Simulation summary

With DFT-PBEsol, we obtain for rock-salt LuS [Fm-3m] a mass density of 9.197 g/cm^3, a mean nearest-neighbour distance of 2.654 Å, an a-axis length of 5.308 Å and an average nearest-neighbor distance at the 6-coordinate Lu site of 2.654 Å. Experiment gives it a = 5.323 Å (cubic). Calculations on YLaSb2 [P4/mmm] with DFT-r2SCAN yield a mass density of 5.981 g/cm^3, a mean nearest-neighbour distance of 3.195 Å, an a-axis length of 4.525 Å, a c lattice constant of 6.389 Å and an average nearest-neighbor distance at the 6-coordinate Sb site of 3.198 Å. Calculations on SnTiBa2O6 [P4/mmm] (+1.5% biaxial strain in the (110) plane) with PET-OMAD-S (machine-learned potential) yield a volume of 13.6 Å³ per atom. Calculations on Ge3Si2C [P3m1] (-1% biaxial strain in the (11-20) plane) with PET-OMat-S (machine-learned potential) yield a volume of 18.3 Å³ per atom. With DFT-PBE, we obtain for NbVO4 [Cmmm] (-1% biaxial strain in the (100) plane) an a-axis length of 6.647 Å, a length of lattice vector b of 6.664 Å, a c lattice constant of 2.971 Å, a mass density of 5.245 g/cm^3, a mean nearest-neighbour distance of 1.988 Å and a shortest bond length from Nb to its first coordination sphere of 2.005 Å. Calculations on Al2Se2ClBr [Pmm2] (+2.4% biaxial strain in the (001) plane, other dimensions held) with PBE0 yield a calculated minimum vertical band gap of 3.065 eV. With DFT-PBE, we obtain for FeCr3YC [P6/mmm] an a-axis length of 5.093 Å and a c lattice constant of 6.936 Å. With DFT-PBE, we obtain for AlGaAsSb [P3m1] (-1.6% biaxial strain in the (0001) plane) an a-axis length of 4.143 Å, a c lattice constant of 6.996 Å, a mass density of 4.684 g/cm^3, a mean nearest-neighbour distance of 2.528 Å, a shortest bond length from Al to its first coordination sphere of 2.514 Å and a d_max from Al to its first coordination shell of 2.699 Å. With PBE0, we obtain for TiSiN2O [Cc] a calculated minimum vertical band gap of 4.541 eV. Calculations on GaP (gallium phosphide) [Pa-3] with DFT-PBEsol yield a Poisson's ratio ν_H in the Hill approximation of 0.211, a hardness (Vickers, empirical estimate) of 8.799 GPa, a polycrystalline P-wave velocity of 5.910 km/s, a polycrystalline transverse sound velocity of 3.576 km/s and an elastic Debye temperature θ_D of 446.2 K. Experiment gives GaP (F-43m) a Poisson's ratio of 0.244 (isotropic average of measured elastic constants), a Knoop hardness of 8.24 GPa, a longitudinal speed of sound of 6.32 km/s (298 K) and a transverse speed of sound of 3.75 km/s. Experiment gives GaP (cubic, F-43m) a Debye temperature of 445 K (300 K). Calculations on a two-dimensional crystal of VTe2 (vanadium ditelluride) with WC yield an electronic DOS in a window of about ±0.2 eV centered on the Fermi energy of 0.681 states/eV per atom, a spin polarization near the Fermi level of -20.20 % and a largest atomic spin magnetic moment of 0.534 μB. With DFT-PBE, we obtain for ordered In0.5Ga0.5As [P3m1] (-1.5% biaxial strain in the (0001) plane) a lowest optical phonon frequency at Γ (imaginary shown as negative) of 43.32 cm-1.